Within r²SCAN, SrPr2Sc2O7 (I4/mmm) (remark: without LO-TO splitting) is found to have a top zone-centre optical mode of 697 cm-1.

perovskite KZnF3 was studied in r2SCAN+rVV10 (remark: without LO-TO splitting), where its top zone-centre optical mode equals 441 cm-1. In experiments on it, the highest zone-centre phonon is 408 cm⁻¹ (at room temperature, by infrared reflectivity, on a single crystal).

K2Be2TeS4 (C2/m) was studied in r²SCAN (remark: without LO-TO splitting), where its top zone-centre optical mode equals 601 cm-1.

LiCaF3 (Pm-3m) was studied in PBEsol (remark: without LO-TO splitting), where its top zone-centre optical mode equals 580 cm-1.

NaNO3 (Cc) was studied in r²SCAN (remark: without LO-TO splitting), where its top zone-centre optical mode equals 1406 cm-1. Experimentally, NaNO3 (R-3c) has a highest zone-centre phonon of 1384 cm⁻¹ (powder, film, micro-Raman).

Within r²SCAN, LiScS2 (P-3m1) (remark: without LO-TO splitting) is found to have a top zone-centre optical mode of 424 cm-1.

Ba2MgCl6 (P-62m) was studied in r2SCAN+rVV10 (remark: without LO-TO splitting), where its top zone-centre optical mode equals 260 cm-1.

antiferrodistortive SrTiO3 was studied in r²SCAN (remark: without LO-TO splitting), where its top zone-centre optical mode equals 835 cm-1. Measurements on SrTiO3 (cubic perovskite, Pm-3m) find a highest zone-centre phonon of 546 cm⁻¹ (earlier experimental reports).

TlBi(IO3)4 (Cc) was studied in r2SCAN+rVV10 (remark: without LO-TO splitting), where its top zone-centre optical mode equals 808 cm-1.

Within r²SCAN, perovskite LaYO3 (remark: without LO-TO splitting) is found to have a top zone-centre optical mode of 608 cm-1.

Within r²SCAN, Li2SbAs (P21/c) (remark: without LO-TO splitting) is found to have a top zone-centre optical mode of 350 cm-1.

Within r2SCAN+rVV10, Al2TeSe4 (I4/m) (remark: without LO-TO splitting) is found to have a top zone-centre optical mode of 418 cm-1.

PbHfF6 (Fm-3m) was studied in r²SCAN (remark: without LO-TO splitting), where its top zone-centre optical mode equals 624 cm-1.

Within r²SCAN, ThGeSiN4 (I-4) (remark: without LO-TO splitting) is found to have a top zone-centre optical mode of 878 cm-1.

HgAlS2 (Pbam) was studied in r2SCAN+rVV10 (remark: without LO-TO splitting), where its top zone-centre optical mode equals 533 cm-1.

NaBe4P3 (P4/mmm) was studied in r2SCAN+rVV10 (remark: without LO-TO splitting), where its top zone-centre optical mode equals 632 cm-1.

Within r²SCAN, CuBC4N4 (P-43m) (remark: without LO-TO splitting) is found to have a top zone-centre optical mode of 2315 cm-1.

Within r²SCAN, Cs3GaWO6 (Cmc21) (remark: without LO-TO splitting) is found to have a top zone-centre optical mode of 940 cm-1.

BaTi2O5 (C2/m) was studied in r2SCAN+rVV10 (remark: without LO-TO splitting), where its top zone-centre optical mode equals 889 cm-1. In experiments on BaTi2O5 (C2), the highest zone-centre phonon is 881.5 cm⁻¹ (confocal Raman).

Within r²SCAN, AgCd2InS4 (Pmn21) (remark: without LO-TO splitting) is found to have a top zone-centre optical mode of 319 cm-1.

Within r²SCAN, Cu2BeCl4 (I-42m) (remark: without LO-TO splitting) is found to have a top zone-centre optical mode of 528 cm-1.

Li2Ti(BO3)2 (R-3) was studied in HSE06 (remark: without LO-TO splitting), where its top zone-centre optical mode equals 1232 cm-1.

Ca2MgP2 (Pnma) was studied in r2SCAN+rVV10 (remark: without LO-TO splitting), where its top zone-centre optical mode equals 368 cm-1.

PaO2(IO3) (Pna21) was studied in r²SCAN (remark: without LO-TO splitting), where its top zone-centre optical mode equals 857 cm-1.